{"compound": "cubic Ba1 Pd1 Te1", "space_group": "F-43m", "method": "r²SCAN-L", "average volume per atom [Å³ per atom]": 30.5}
{"compound": "tetragonal Ag1 Rh2 Y3", "space_group": "P4/mmm", "system": "(001) biaxial strain, ε = -0.75%", "method": "WC", "average volume per atom [Å³ per atom]": 20.5}
{"compound": "Pt2Si", "space_group": "I4/mmm", "system": "-1% uniaxial strain along [001]", "method": "GGA-PBEsol", "average volume per atom [Å³ per atom]": 15.2, "expt.": "unstrained Pt2Si (I4/mmm): volume = 15.49 Å³/atom (diffraction)"}
{"compound": "Al5AsSb4", "space_group": "R3m", "system": "+1% uniaxial strain along [1-100]", "method": "LDA", "average volume per atom [Å³ per atom]": 27.6}
{"compound": "tetragonal Co1 Ta2 W2", "space_group": "I4/mmm", "method": "r²SCAN", "remark": "not the ground state", "average volume per atom [Å³ per atom]": 15.8}
{"compound": "orthorhombic Hf3 In1 Ti1", "space_group": "Imm2", "method": "PET-OMAD-S (machine-learned potential)", "average volume per atom [Å³ per atom]": 20.5}
{"compound": "cubic As1 Ni1 Zn1", "space_group": "F-43m", "method": "MACE-MPA-0 (machine-learned potential)", "average volume per atom [Å³ per atom]": 15.5}
{"compound": "monoclinic N2 Sc1 Y2", "space_group": "Cm", "method": "GGA-PBEsol", "average volume per atom [Å³ per atom]": 16.6}
{"compound": "InGaAl2P3As", "space_group": "Cm", "method": "r²SCAN", "average volume per atom [Å³ per atom]": 22.2}
{"compound": "orthorhombic Ag1 Ir1 Ru2", "space_group": "Pmmm", "method": "optB88-vdW", "average volume per atom [Å³ per atom]": 15.0}
{"compound": "rhombohedral Fe1 K1 Lu2 Se6", "space_group": "R-3", "method": "HISS", "remark": "doubtful", "average volume per atom [Å³ per atom]": 29.9}
{"compound": "tetragonal Ge1 La4 Ru4 Si3", "space_group": "I4mm", "system": "P = 1.5 GPa", "method": "r²SCAN+SOC", "average volume per atom [Å³ per atom]": 21.3}
{"compound": "trigonal Ba2 F6 Zn1", "space_group": "P-3m1", "method": "GGA-PBEsol", "average volume per atom [Å³ per atom]": 14.2}
{"compound": "trigonal Al2 As2 B1 P1", "space_group": "P3m1", "system": "P = 3 GPa", "method": "r²SCAN", "average volume per atom [Å³ per atom]": 18.5}
{"compound": "Au2HgSiS2Se2", "space_group": "C2", "method": "GGA-PBEsol", "average volume per atom [Å³ per atom]": 23.6}
{"compound": "rhombohedral ordered ZnSe0.6Te0.4", "space_group": "R3m", "method": "GGA-PBEsol", "average volume per atom [Å³ per atom]": 24.5}
{"compound": "tetragonal Au2 V3", "space_group": "I4/mmm", "method": "vdW-DF3-opt1", "average volume per atom [Å³ per atom]": 14.7}
{"compound": "CaCu2Sn2", "space_group": "C2/m", "method": "HSE06", "average volume per atom [Å³ per atom]": 21.5}
{"compound": "orthorhombic Te3 Tl1 V1", "space_group": "C2221", "method": "MACE-MPA-0 (machine-learned potential)", "average volume per atom [Å³ per atom]": 31.3}
{"compound": "orthorhombic Br1 Cl5 K1 V1", "space_group": "Imm2", "method": "LDA", "average volume per atom [Å³ per atom]": 25.3}
{"compound": "cubic Al1 O6 Pb2 Ta1", "space_group": "Fm-3m", "method": "HSE06", "average volume per atom [Å³ per atom]": 12.0}
{"compound": "trigonal B4 P3 Sb1", "space_group": "P3m1", "method": "MACE-MPA-0 (machine-learned potential)", "average volume per atom [Å³ per atom]": 13.4}
{"compound": "orthorhombic nickel germanide", "system": "uniaxially strained by -2% along [001]", "method": "LDA", "average volume per atom [Å³ per atom]": 12.6, "expt.": "unstrained NiGe (Pnma): volume = 13.40 Å³/atom (diffraction)"}
{"compound": "monoclinic Al2 Cd1 Ga2 O8 Zn1", "space_group": "C2/m", "method": "HISS", "average volume per atom [Å³ per atom]": 10.2}